Simulation summary

monoclinic ordered Cd0.5Zn0.5Se0.5Te0.5 (#8) by HSE06 → computed band gap 0.84 eV
Hf4Rh3Zn (I4/mmm), (100) surface, 4.6 Å film by HSE06 → computed band gap 0.00 eV
hexagonal Ni2BaSi (#194), (10-10) surface plane, 13.9 Å thick layer by HSE12 → computed band gap 0.00 eV
MnP-type iridium monosilicide, (010) surface plane, 4.9 Å thick layer by r2SCAN+SOC → computed band gap 0.00 eV
tetragonal ZrSc2Mg2 (#139), (001) surface plane, 11.0 Å thick layer by v2-sregTM → computed band gap 0.00 eV
hexagonal YH3O3, (0001) surface plane, 7.0 Å thick layer by HSE12s → computed band gap 5.78 eV
rhombohedral TiTl2LiCl6 (#148), (10-10) surface plane, 8.0 Å thick layer by LDA → computed band gap 0.00 eV
tetragonal SnFr2I4 (#139), (100) surface plane, 9.2 Å thick layer by HSE06 → computed band gap 1.79 eV
CsIBr2 (R-3m), (10-10) surface, 14.8 Å film by HSE12 → computed band gap 3.30 eV
tetragonal Ni2IrTiGe2 (#99) by PBEsol → computed band gap 0.00 eV
monoclinic BiFePb2O6 (#12) by PBEsol (remark: not the ground state) → computed band gap 0.00 eV
cubic InZnPtZr (#216), (110) surface plane, 4.6 Å thick layer by HSE06 → computed band gap 0.00 eV
cubic ZnRu2W (#225) by PBEsol+DMFT → computed band gap 0.00 eV
IrSn4 (P4/nbm), (100) surface, 12.7 Å film by r2SCAN → computed band gap 0.00 eV; vs measured: bulk IrSn4 (I41/acd): band gap = 0 eV (a metal, no gap)
monoclinic ordered ZrMoSi0.75Ge0.25 (#6) by HSE06 → computed band gap 0.00 eV
tetragonal ordered Mg0.2Zn0.8Rh (#123), (110) surface plane, 4.2 Å thick layer by HISS → computed band gap 0.00 eV
TaVGe (Imma) by r2SCAN → computed band gap 0.00 eV
monoclinic SrGeV2O8 (#12) by TPSS → computed band gap 3.18 eV
orthorhombic KCs5S6 (#38) by HSE06 → computed band gap 2.60 eV
trigonal SnCdPbS3 (#156), (11-20) surface plane, 8.1 Å thick layer by PBEsol+D3 → computed band gap 1.31 eV
tetragonal AgYS2 (#113) by WC → computed band gap 1.17 eV
tetragonal Zr2Sb (#139), (100) surface plane, 8.2 Å thick layer by HSE06 → computed band gap 0.00 eV
Mg2Zn3S4Te (R3m), (11-20) surface, 5.9 Å film by N12 → computed band gap 2.43 eV
Mg4NiO5 (C2/m), (100) surface, 17.1 Å film by r2SCAN+rVV10 (remark: doubtful: so small a gap may close between the k-points) → computed band gap 0.02 eV